1. orthorhombic FePdNi [Imm2]: PET-OMat-S (machine-learned potential) B0 148 GPa
2. PbSnZnSe3 [I4mm]: BEEF-vdW DOS near EF (about ±0.2 eV) 0.133 states/eV per atom
3. orthorhombic MnNi5 [Cmmm]: BEEF-vdW (remark: doubtful: it includes the strain energy of another functional's geometry) ΔHf -0.1 eV atom⁻¹
4. BaPt2P [I41/amd]: PET-OMat-S (machine-learned potential) (remark: without LO-TO splitting) ω_max(Γ) 463 cm^-1
5. tetragonal HfMnRhFe [P-42m]: DFT (PBEsol) ΔHf -0.3 eV atom⁻¹
6. trigonal Mn2RuC6N6 [P-31m]: mTASK total magnetic moment per atom 0.0 μB per atom
7. monoclinic LuNiF5 [C2/c]: PET-OMat-S (machine-learned potential) (remark: without LO-TO splitting) ω_max(Γ) 561 cm^-1
8. trigonal W2SSe3 [P3m1]: RPA@r2SCAN ΔHf -0.7 eV atom⁻¹
9. trigonal Ga3Al3As2Sb4 [P3m1], -0.8% biaxial strain in the (10-10) plane: DFT (PBEsol) atomic volume 27 Å3/atom
10. orthorhombic Si2CGe [Cmm2]: DFT (LDA) DOS near EF (about ±0.4 eV) 0.058 states/eV per atom
11. monoclinic SrCF [C2/m], -4.5% biaxial strain in the (001) plane, other dimensions held: HSEsol calculated lowest direct band-gap energy E_dir 4.991 eV
12. monoclinic C8H10 [P21/c], at 1 GPa: r2SCAN+D3(BJ) (remark: doubtful) reciprocal of the direction-averaged inverse hole effective mass 4.356 mₑ
13. monoclinic niobium(IV) selenide [C2/m]: PBEsol+DMFT highest long-lived on-site d-electron moment in the paramagnetic (PM) phase 0.185 μ_B, largest unscreened (instantaneous) d-shell local moment 1.707 μ_B, ratio of the quasiparticle effective mass to the band mass 1.125
14. orthorhombic Mn2B3 [Cmcm], spins alternating (001) planes: DFT (r2SCAN) DOS near EF (about ±0.2 eV) 0.356 states/eV per atom, largest atomic spin magnetic moment 2.233 μ_B
15. antiperovskite Ba3SnO [Pm-3m], +2.4% biaxial strain in the (110) plane: MACE-MPA-0 (machine-learned potential) atomic volume 34 Å3/atom [measured: unstrained Ba3SnO (Pm-3m): volume 32.34 Å³/atom (diffraction)]
16. kesterite-type Cu2HgSnSe4: PBEsol+D3(BJ) elastic stiffness constant C44 24.79 GPa, ν_VRH 0.386, vL (polycrystal) 3.667 km/s, S-wave velocity of the polycrystalline material 1.580 km/s, elastic-constant Debye temperature TD 184.1 K
17. SbOBr [P4/nmm], +4.5% biaxial strain in the (001) plane: HSE12 calculated band-gap energy 2.3 eV
18. rhombohedral TiAlCu3 [R-3m], R-3m order with 57% unlike pairs: SevenNet-0 (machine-learned potential) atomic volume 13 Å3/atom
19. tetragonal RuPt3Al4 [P4/mmm]: HSE12s calculated band-gap energy 0.0 eV
20. cubic SiC2N4 [Pn-3m], +3.6% biaxial strain in the (111) plane, other dimensions held: G0W0+BSE binding energy of the first direct exciton 2.069 eV
21. cubic Si3As4 [P-43m], -1.5% uniaxial strain along [111]: DFT (PBEsol) atomic volume 21 Å3/atom
22. orthorhombic Ti2Mo5Co [Pmmm], +2% uniaxial strain along [100]: EAM (force field) strain energy per atom 4.388 meV atom⁻¹, uniaxial tensile stress (negative in compression) 4.481 GPa
23. orthorhombic copper(II) metavanadate [Amm2]: B3PW91 calculated band-gap energy 3.6 eV
24. monoclinic LuNbSe4 [C2/c]: SevenNet-0 (machine-learned potential) (remark: without LO-TO splitting) ω_max(Γ) 252 cm^-1
25. hexagonal MgCdZnSe3 [P63mc]: SCAN+rVV10 ΔHf -0.9 eV atom⁻¹
26. WMo3S6Se2 [Imm2], at 0.5 GPa: r2SCAN+D3(BJ) longest Se–neighbour distance in the first coordination sphere 2.522 Å, dilatation ΔV/V -1.071 %
27. rhombohedral BaPbCl [R-3m]: HSE06+D3(BJ) ΔHf -1.7 eV atom⁻¹
28. TaCo2Al [Fm-3m]: WC total magnetic moment per atom 0.5 μB per atom [measured: saturation moment per atom 0.375 μB (L2_1)]
29. beta-arsenic(III) telluride, +2.25% biaxial strain in the (0001) plane, other dimensions held: r2SCAN+D3(BJ) strain energy per atom 9.971 meV atom⁻¹, mean in-plane stress σ∥ (positive = tensile) 2.445 GPa
30. trigonal Ga2Sc4N3P3 [P3m1]: DFT (r2SCAN) mass density 3.499 g/cc, average distance from each atom to its closest neighbor 2.201 Å, cell parameter a 3.706 Å, unit-cell parameter c 18.12 Å, mean radius of the first coordination shell around the scandium site 2.253 Å
31. MoPtGa [Cmmm], +1% uniaxial strain along [100]: DFT (PBEsol) atomic volume 15 Å3/atom
32. hexagonal Ti4AuC2As [P-6m2], +3% uniaxial strain along [11-20]: DFT (r2SCAN) cell parameter a 3.135 Å, unit-cell parameter c 12.68 Å, mass density 7.354 g/cc, average distance from each atom to its closest neighbor 2.272 Å, shortest C–neighbor distance in the first coordination shell 2.120 Å, longest C–neighbour distance in the first coordination sphere 2.179 Å